First-principles data

[r2SCAN] CrRhTe₂ (P3̄m1): average volume per atom = 21.5 Å³ per atom
[PBE] lead(II) arsenate (R3̄m): average volume per atom = 15.2 Å³ per atom; vs lab value: Pb3(AsO4)2 (P21/c): volume = 15.04 Å³/atom (diffraction)
[r²SCAN+U] AgFeV2O7 (P-1): average volume per atom = 12.9 Å³ per atom; vs lab value: volume = 12.93 Å³/atom (293 K, diffraction)
[r²SCAN+rVV10] Ba₂CdAs₂ (Cmc2₁): average volume per atom = 32.2 Å³ per atom; vs lab value: volume = 32.18 Å³/atom (150 K, diffraction)